Simulation summary

Formula; Space group; System; Method; Remark; Result; measured
orthorhombic hafnium germanate; Cmmm, #65; +1.5% biaxial strain parallel to (001); SevenNet-l3i5 (machine-learned potential); -; wavenumber of the lowest-lying optical phonon at the Brillouin zone centre (negative if imaginary) 137.4 1/cm; -
trigonal Pb3Si5C4; P3m1, #156; at p = 12 GPa; GGA-PBEsol; -; average volume per atom 15.2 Å3/atom; -
monoclinic Ga2Al2N3As; Pm, #6; -; LDA; -; ΔH_f -0.76 eV/atom; -
Sr2TiSnO6; Fm-3m; +2% biaxial strain in the (001) plane; PBE0; -; calculated VBM–CBM gap 5.36 eV; -
NaBiS2; P4/mmm; at 1 GPa; GGA-PBEsol; -; average volume per atom 22.0 Å3/atom; -
La6AlSb; P4/mmm; -; revPBE; -; near-Fermi-level density of states (DOS, window half-width ≈ 0.2 eV) 1.325 states/eV per atom; -
monoclinic Sr2HfSnSe6; C2/m, #12; at p = 1.5 GPa; GGA-PBEsol; -; average volume per atom 26.8 Å3/atom; -
Ba2TiRuO6; C2/m; -; revTPSS; -; net spin moment 0.20 μB/atom; -
orthorhombic ordered Ba0.5Sr0.5RuO3; Imm2, #44; -; GGA-PBE; -; "a-axis length 5.663 Å; lattice constant b 7.997 Å; length of lattice vector c 5.704 Å; density ρ 6.726 g cm⁻³; average nearest-neighbor distance ⟨d_NN⟩ 2.132 Å; smallest first-neighbour distance of ruthenium 2.010 Å"; -
zinc(II) oxide; -; [0001] axis strained by +2%, remaining dimensions unchanged; GGA-PBE; -; "strain energy per atom 2.837 meV atom⁻¹; longitudinal stress in uniaxial tension (+) or compression (−) 3.961 GPa"; -
TiSi; Cmmm; +0.75% biaxial strain in the (001) plane; r²SCAN; without LO-TO splitting; highest phonon wavenumber at q = 0 (without LO–TO splitting) 364 1/cm; -
monoclinic GeSi2N4; Pm, #6; -2% biaxial strain parallel to (001); vdW-DF-cx; -; electron effective mass 0.48 m0; -
orthorhombic Fe3Co; Imm2, #44; -; revTPSS; doubtful: it includes the strain energy of another functional's geometry; ΔH_f 0.17 eV/atom; -
hexagonal ordered Sn0.5Si0.5O2; P-6m2, #187; -; SevenNet-l3i5+D3(BJ) (machine-learned potential); without LO-TO splitting; highest phonon wavenumber at q = 0 (without LO–TO splitting) 1170 1/cm; -
orthorhombic GeSi2O6; C222, #21; +2.4% biaxial strain parallel to (100); GGA-PBEsol; -; "strain energy per atom 8.737 meV atom⁻¹; mean in-plane stress (negative in compression) 3.998 GPa"; -
EuBi2O4Br; P4/mmm; +2.4% biaxial strain in the (001) plane; PET-OMat-S (machine-learned potential); -; average volume per atom 19.0 Å3/atom; unstrained EuBi2O4Br (P4/mmm): volume 17.46 Å³/atom (diffraction)
PdPtTe2; P-3m1; -; r²SCAN; -; near-Fermi-level density of states (DOS, window half-width ≈ 0.2 eV) 0.489 states/eV per atom; -
tetragonal Co3Pt2Pd; P4/mmm, #123; uniaxial strain ε = -0.8% along [110]; GGA-PBEsol; -; "near-Fermi-level density of states (DOS, window half-width ≈ 0.2 eV) 1.128 states/eV per atom; spin polarisation near the Fermi level -67.72 %; maximum local spin moment 1.847 Bohr magnetons; longitudinal stress in uniaxial tension (+) or compression (−) -1.680 GPa"; -
cubic Li2RhIn; F-43m, #216; -; PET-OMAD-S (machine-learned potential); -; average volume per atom 15.1 Å3/atom; -
Ruddlesden-Popper distrontium stannate; I4/mmm, #139; +0.8% biaxial strain parallel to (110); PET-OMAD-S (machine-learned potential); -; average volume per atom 14.9 Å3/atom; -
Fe5Co3Pt2; P4/mmm; -; GGA-PBE; -; net spin moment 2.02 μB/atom; -
copper; -; -; LAK; -; near-Fermi-level density of states (DOS, window half-width ≈ 0.4 eV) 0.300 states/eV per atom; -
gallium(III) nitride; -; -; B3PW91; -; calculated VBM–CBM gap 3.15 eV; band gap 3.42 eV (direct)
orthorhombic GaAl2As3; Imm2, #44; +3% biaxial strain parallel to (001), zero out-of-plane strain; GGA-PBEsol; doubtful; strain energy per atom 19.38 meV atom⁻¹; -